{"formula": "C₂H₃N₃O₄SZn", "sg": "#2", "xc": "r2SCAN+rVV10", "shear modulus [GPa]": 12.4, "Young's modulus [GPa]": 32.6, "Poisson ratio": 0.31, "density [g/cm³]": 2.62, "hydrostatic bulk modulus [GPa]": 25.7, "universal anisotropy index": 4.6}
{"formula": "Ag₄Au₈In", "sg": "#25", "xc": "r²SCAN", "electrons per atom (filled shells, Ag 4d)": 9.9, "band centre from the Fermi level (filled shells, Ag 4d) [eV]": -4.59, "electrons per atom (filled shells, Au 5d)": 9.8, "band centre from the Fermi level (filled shells, Au 5d) [eV]": -4.28, "electrons per atom (filled shells, In 5s)": 1.3, "band centre from the Fermi level (filled shells, In 5s) [eV]": -5.79}
{"formula": "Mo2Co3Si", "sg": "P63/mmc", "xc": "r²SCAN", "colour CIELAB (L*)": 82, "colour CIELAB (a*)": -1, "colour CIELAB (b*)": 1, "colour CIELAB (C*)": 1}
{"formula": "C₄H₅LiO₂", "sg": "#15", "xc": "r2SCAN+rVV10", "volume [Å³/atom]": 9.1, "experiment": "volume 9.87 Å³/atom (294 K, diffraction)"}
{"formula": "Ta5W6Mo", "sg": "Immm", "xc": "r²SCAN", "colour CIELAB (L*)": 78, "colour CIELAB (a*)": 3, "colour CIELAB (b*)": 2, "colour CIELAB (C*)": 3}
{"formula": "Mg3MnO4", "sg": "Cmmm", "xc": "r2SCAN+U shifted to the HSE06 gap", "onset of direct absorption at 1 per μm [eV]": 5.02, "theoretical onset above band gap [eV]": 1.14, "onset of direct absorption at 10 per μm [eV]": 5.40, "direct absorption at 589 nm [per μm]": 0.00, "efficiency of an ideal solar cell 0.5 μm thick by direct absorption [%]": 0.0}
{"formula": "ScTiRu₂", "sg": "#123", "xc": "r²SCAN", "nearest neighbours (Ti–Ru) [Å]": 2.65, "nearest neighbours (Sc–Ru) [Å]": 2.77}
{"formula": "SrPu2S4", "sg": "Cmcm", "xc": "r2SCAN+rVV10", "nearest neighbours (Pu–S) [Å]": 2.72, "nearest neighbours (Sr–S) [Å]": 2.91}
{"formula": "Cu₂Mn(PO₄)₂", "sg": "#1", "xc": "r2SCAN+U", "energy above hull [meV/atom]": 7, "density [g/cm³]": 4.18}
{"formula": "La₂Co₃NiAs₄", "sg": "#115", "xc": "r²SCAN", "mean Bader charge (La) [e]": 1.54, "mean Bader charge (Co) [e]": -0.07, "mean Bader charge (Ni) [e]": -0.11, "mean Bader charge (As) [e]": -0.69}
{"formula": "LaYNi₂B₂N₂", "sg": "#99", "xc": "r²SCAN", "colour CIELAB (L*)": 65, "colour CIELAB (a*)": -1, "colour CIELAB (b*)": 4, "colour CIELAB (C*)": 4}
{"formula": "KPbLaBr6", "sg": "P-31c", "xc": "r2SCAN+rVV10", "bulk over shear modulus": 3.33, "longitudinal sound speed [km/s]": 2.30, "transverse sound speed [km/s]": 1.07, "mean sound speed [km/s]": 1.20, "Debye temperature [K]": 106, "minimum lattice thermal conductivity [W/(m K)]": 0.22}
{"formula": "Rb3Cr(OH)6", "sg": "R-3c", "xc": "r2SCAN+U", "largest spin moment within a sphere [μB]": 2.49, "mean spin splitting in the top 1 eV of filled states [eV]": 0.000, "mean spin splitting in the bottom 1 eV of empty states [eV]": 0.009, "best other order less best altermagnet [meV per magnetic atom]": 0.0}
{"formula": "Sr₂LaIrO₆", "sg": "#148", "xc": "r²SCAN", "bulk modulus [GPa]": 130}
{"formula": "Fr₂KYI₆", "sg": "#225", "xc": "HSE06", "theoretical band gap [eV]": 4.31}
{"formula": "BaAu₆Al", "sg": "#166", "xc": "r²SCAN", "electrons per atom (filled shells, Ba 5p)": 6.0, "band centre from the Fermi level (filled shells, Ba 5p) [eV]": -13.63, "electrons per atom (filled shells, Au 5d)": 9.8, "band centre from the Fermi level (filled shells, Au 5d) [eV]": -4.34, "electrons per atom (filled shells, Al 3p)": 2.4, "band centre from the Fermi level (filled shells, Al 3p) [eV]": -3.92}
{"formula": "Cs₃AgPb₂Br₉", "sg": "#164", "xc": "r2SCAN+rVV10", "resistivity times mean free path along worst axis [×10⁻¹⁶ Ω m²]": 61.3}
{"formula": "Ca4In2Sn5", "sg": "P2/m", "xc": "r²SCAN", "electrons per atom (filled shells, Sn 5p)": 3.0, "band centre from the Fermi level (filled shells, Sn 5p) [eV]": -2.37}
{"formula": "Sc3Mg2Ru", "sg": "Cmmm", "case": "99Ru Mössbauer spectrum", "xc": "r²SCAN", "isomer shift against Ru metal (Ru) [mm/s]": 0.07, "quadrupole coupling (Ru) [mm/s]": 0.23, "field gradient Vzz (Ru) [×10²¹ V/m²]": 2.96, "field gradient's asymmetry (Ru)": 0.83}
{"formula": "EuBiSb", "sg": "Cmcm", "xc": "r2SCAN+rVV10", "states at Fermi level with spin-orbit coupling [per eV per atom]": 0.47}
{"formula": "Ag2CuAlTe4", "sg": "I-4", "xc": "r2SCAN+rVV10", "mean Bader charge (Ag) [e]": 0.13, "mean Bader charge (Cu) [e]": 0.24, "mean Bader charge (Al) [e]": 1.95, "mean Bader charge (Te) [e]": -0.61}
{"formula": "Tl₄PaS₄", "sg": "#12", "xc": "r2SCAN+rVV10", "electron effective mass [m_e]": 1.10}
{"formula": "ScZrS₂", "sg": "#160", "xc": "r²SCAN", "reflectance (450 nm) [%]": 45, "reflectance (550 nm) [%]": 51, "reflectance (633 nm) [%]": 62, "reflectance (650 nm) [%]": 62}
{"formula": "Ba₂BiFeS₅", "sg": "#62", "xc": "r2SCAN+rVV10", "mean Bader basin volume (Ba) [Å³]": 26.4, "mean Bader basin volume (Bi) [Å³]": 23.3, "mean Bader basin volume (Fe) [Å³]": 11.3, "mean Bader basin volume (S) [Å³]": 30.0}
{"formula": "C₃H₁₀Br₃HgN", "sg": "#14", "xc": "r2SCAN+rVV10", "bulk over shear modulus": 2.49, "longitudinal sound speed [km/s]": 2.27, "transverse sound speed [km/s]": 1.16, "mean sound speed [km/s]": 1.30, "Debye temperature [K]": 162, "minimum lattice thermal conductivity [W/(m K)]": 0.45}
{"formula": "Cs₃SrZn₂F₉", "sg": "#164", "xc": "r²SCAN", "electron density of states mass [m_e]": 0.50, "effective density of conduction states at 300 K [per cm³]": 9e+18, "distance to the next conduction band [eV]": 2.37, "hole mass [m_e]": 2.8, "hole density of states mass [m_e]": 13, "effective density of valence states at 300 K [per cm³]": 1.1e+21}
{"formula": "RbKNbBr₆", "sg": "#163", "xc": "r2SCAN+rVV10", "magnetic moment [μB/atom]": 0.11}
{"formula": "MgNbIrZn", "sg": "#216", "xc": "r2SCAN + spin-orbit coupling", "valence spin splitting [meV]": 10, "valence spin splitting coefficient α [eV Å]": 0.21, "conduction spin splitting [meV]": 8, "conduction spin splitting coefficient α [eV Å]": 0.28}
{"formula": "SrUO4", "sg": "R-3m", "xc": "r²SCAN", "electron effective mass [m_e]": 4.10}
{"formula": "TaCoRhPd", "sg": "#47", "xc": "r2SCAN + spin-orbit coupling", "magnetic anisotropy constant [MJ/m³]": 0.94, "magnetic anisotropy energy [meV per magnetic atom]": 0.33}
{"formula": "Ti₄CuO₂", "sg": "#63", "xc": "r²SCAN", "volume [Å³/atom]": 12.0}
{"formula": "Ba4O3", "sg": "P-43m", "xc": "r2SCAN+rVV10", "distance to the next valence band [eV]": 2.95}